First-principles data

We ran LAK on AlInZn₄O₇ (P6₃/mmc) and found that its CBM effective mass is 0.28 m_e.

We ran vdW-DF-cx on NbSe2 (P63/mmc) (+3% uniaxial strain along [1-100], other dimensions held) and found that its computed VBM–CBM gap is 0.0 eV. As measured, unstrained NbSe2 (P-6m2) has a band gap of 0 eV (a metal, no gap).

When Cs3RbO2 (P-4m2) is calculated with optB88-vdW, the V/N is 30 Å³ per atom.

When Sn₃ZnBa (I4mm) is calculated with SevenNet-l3i5 (machine-learned potential), the lowest optical-branch frequency at the BZ center (negative for an imaginary mode) is 35.71 cm^-1.

We ran rVV10 on Ni₄Rh (I4/mmm) (ε_biax = +2% in the (001) plane) and found that its V/N is 12 Å³ per atom.

When Pd₅Re (Cmmm) is calculated with optPBE-vdW, the electronic density of states near the Fermi level (within about 0.2 eV) is 0.993 states/eV per atom.

When Ge (P4₃2₁2) (ε_biax = +1% in the (001) plane) is calculated with r2SCAN meta-GGA, the computed minimum vertical band gap is 0.617 eV.

When GaNi₄Zr₂Sb (P3̄m1) (+1% [11̄00] uniaxial strain) is calculated with r²SCAN+rVV10, the electronic density of states near the Fermi level (within about 0.2 eV) is 0.509 states/eV per atom.

When Ni₂IrGe₄ (R3̄m) is calculated with DFT (PBEsol), the V/N is 15 Å³ per atom.

We ran r²SCAN+D3(BJ) on SiCl₄ (I4̄3m) (under an applied pressure of 0.5 GPa) and found that its CBM effective mass is 0.78 m_e.

When ordered InAs₀.₈₇₅Sb₀.₁₂₅ (P4̄m2) is calculated with DFT-LDA, the formation enthalpy is -0.2 eV atom⁻¹.

When Au₅Ta (P6̄2m) is calculated with EAM (force field) (remark: without LO-TO splitting), the highest Γ-point phonon frequency is 117 cm^-1.

We ran HSE06 hybrid DFT on ZnCu₂SiTe₂Se₂ (Fmm2) (under an applied pressure of 8 GPa) and found that its computed VBM–CBM gap is 1.1 eV.

We ran TM on Cd4MnSe4Te (I-4) and found that its magnetic moment per atom is 0.5 μ_B/atom.

When GaHg₂CuSe₃S (Cc) is calculated with DFT-LDA (remark: doubtful: it includes the strain energy of another functional's geometry), the total energy with respect to the Cm configuration with 67% unlike-atom pairs is -1.770 meV/atom.

When GaCrBr₂F (P4/mmm) (antiferromagnetic order between adjacent (110) planes) is calculated with HSE06 hybrid DFT, the maximum local spin moment is 3.628 μ_B.

When Xe (Fm3̄m) (under an applied pressure of 4 GPa) is calculated with DFT-LDA, the harmonic mean of the directional hole effective masses is 0.674 m_e, the arithmetic mean of the Voigt and Reuss shear moduli is 12.08 GPa, the polycrystalline Young's modulus (Hill) is 31.58 GPa, the c11 is 36.33 GPa and the c12 is 22.67 GPa.

We ran MACE-MPA-0 (machine-learned potential) on BaAu2Si (R3m) and found that its V/N is 26 Å³ per atom.

When Pt₃MnLa₂As₄ (P4̄m2) (ferromagnetic) is calculated with SCAN+rVV10, the V/N is 19 Å³ per atom.

When PtHfS₄ (C2/m) is calculated with r²SCAN+D3(BJ), the V/N is 21 Å³ per atom.

When AlIn₂SbAs₂ (P3̄m1) is calculated with r2SCAN meta-GGA, the electronic density of states near the Fermi level (within about 0.2 eV) is 0.410 states/eV per atom.

We ran r2SCAN meta-GGA on O (C2/m) (under an applied pressure of 6 GPa) and found that its CBM effective mass is 1.17 m_e.

We ran vdW-DF2 on Pb₄Pd₃ (R3̄m) and found that its formation enthalpy is -0.2 eV atom⁻¹.

When GaHg₂CuTe₄ (I4̄) is calculated with DFT (PBEsol), the arithmetic mean of the Voigt and Reuss shear moduli is 18.98 GPa, the polycrystalline Young's modulus (Hill) is 50.36 GPa, the c11 is 64.56 GPa, the c12 is 40.66 GPa, the c13 is 40.64 GPa and the c33 is 62.31 GPa.

When Sc5SeS4 (Immm) is calculated with OFR2, the V/N is 18 Å³ per atom.

When CO₂ (Pnma) is calculated with DFT-LDA, the V/N is 12 Å³ per atom. Experiment gives CO2 (Pa-3) a volume of 14.82 Å³/atom (150 K, diffraction).

When Ba2SrCu3As3 (R32) (R32 order with 58% unlike pairs) is calculated with PET-OMat-S (machine-learned potential), the formation enthalpy is -0.7 eV atom⁻¹.

We ran DFT (PBEsol) on Ag₂Pt₅Zr (I4/mmm) and found that its formation enthalpy is -0.5 eV atom⁻¹.

When LiSeAsS (Cm) (ε_biax = +1% in the (100) plane) is calculated with SCAN, the CBM effective mass is 0.13 m_e.

We ran r²SCAN+SOC on Sn₂Ba (P6/mmm) and found that its V/N is 36 Å³ per atom. Experiment gives Sn2Ba (P-3m1) a volume of 34.65 Å³/atom (293 K, diffraction).

When ZnCd₂MgTe₄ (R3m) (R3m chemical order, 40% hetero-pairs) is calculated with DFT (PBEsol), the V/N is 32 Å³ per atom.

When Cd₅SSeTe₃ (Cm) is calculated with HSE06 hybrid DFT, the d_min(Cd–first shell) is 2.567 Å and the longest Cd–X distance (X = first-shell neighbor) is 2.844 Å.